Computed values

B₂PSb (space group R3m), +4.5% biaxial strain in the (0001) plane
functional: GGA-PBEsol
remark: without LO-TO splitting
top optical phonon: 736 cm⁻¹

As₂AuGe (space group C2/m)
functional: GGA-PBEsol
remark: without LO-TO splitting
top optical phonon: 226 cm⁻¹

N (space group C222₁), at 1 GPa
functional: MACE-MPA-0+D3(BJ) (machine-learned potential)
remark: without LO-TO splitting
top optical phonon: 2434 cm⁻¹
measured: N2 (Pa-3) at ambient pressure: highest zone-centre phonon 2328 cm⁻¹ (Raman)

Sc2BaSnO6 (space group R3)
functional: MACE-MPA-0 (machine-learned potential)
remark: without LO-TO splitting
top optical phonon: 640 cm⁻¹

Al₂CuNi₃ (space group P4/mmm)
functional: HSE
remark: without LO-TO splitting
top optical phonon: 361 cm⁻¹

Cs₃FrI₄ (space group Cmmm), on the lattice of FrCs3Br4
functional: N12
remark: without LO-TO splitting
top optical phonon: 89 cm⁻¹

BHg₂LiSe₄ (space group I4̄), +3% biaxial strain in the (001) plane, other dimensions held
functional: PET-MAD-S 1.6 (machine-learned potential)
remark: without LO-TO splitting
top optical phonon: 506 cm⁻¹

Cd3Zn2STe4 (space group R3m)
functional: GGA-PBEsol
remark: without LO-TO splitting
top optical phonon: 298 cm⁻¹

K4Na2PSb (space group P-6m2)
functional: r²SCAN
remark: without LO-TO splitting
top optical phonon: 179 cm⁻¹

InAl5N6 (space group P31m)
functional: PET-OMAD-S (machine-learned potential)
remark: without LO-TO splitting
top optical phonon: 747 cm⁻¹

AsNSr₆ (space group C2/m), -3% uniaxial strain along [100], other dimensions held
functional: CHGNet 0.3.0 (machine-learned potential)
remark: without LO-TO splitting
top optical phonon: 219 cm⁻¹

AlF₆LiRb₂ (space group P3̄m1), -3% biaxial strain in the (11-20) plane
functional: r²SCAN
remark: without LO-TO splitting
top optical phonon: 754 cm⁻¹

Cs₃MoNaO₈W (space group P3m1), -0.5% biaxial strain in the (0001) plane
functional: GGA-PBEsol
remark: without LO-TO splitting
top optical phonon: 926 cm⁻¹

FNS (space group P4̄2₁c)
functional: r2SCAN+D3(BJ)
remark: without LO-TO splitting
top optical phonon: 1162 cm⁻¹

fluorite-type NiSi₂, +1.5% biaxial strain in the (110) plane
functional: GFN1-xTB (tight binding)
remark: without LO-TO splitting
top optical phonon: 203 cm⁻¹

Ga₂S₄Sb (space group I4/m)
functional: MACE-MPA-0 (machine-learned potential)
remark: without LO-TO splitting
top optical phonon: 372 cm⁻¹